formula, symmetry, system, observed, theory, calculated bandgap energy [eV]
tetragonal HfCrAg intermetallic, P4/nmm, lattice parameters set to HfNbAg values, -, DFT-PBEsol, 0.00
Rb2YSbTe4, P2/m, -, -, SCAN, 1.34
cubic O1 Pb2 S1 Sr6, Fm-3m, -, -, DFT (LDA), 0.00
tetragonal Cu1 P1 S3, P4_2/mnm, at p = 2 GPa, "Cu1 P1 S3 (P42/mnm) at ambient pressure: band gap = 2.2 eV (298 K, UV-vis diffuse reflectance)", DD-RSH-CAM, 2.58
orthorhombic HgMg3Te4 (mercury magnesium telluride), Amm2, -1% [001] uniaxial strain, -, DFT-HSE06, 1.73
cubic Cu3N (copper nitride), Pm-3m, +2.4% (110) biaxial strain, unstrained Cu3N (Pm-3m): band gap = 1.75 eV, DFT-HSE06, 0.91
tetragonal TiAuIn2 intermetallic, P4/mmm, -, -, HSE12s+SOC, 0.00
rhombohedral Bi1 In1 Sb2 Te6, R3m, -, -, HSE06+D3(BJ), 0.28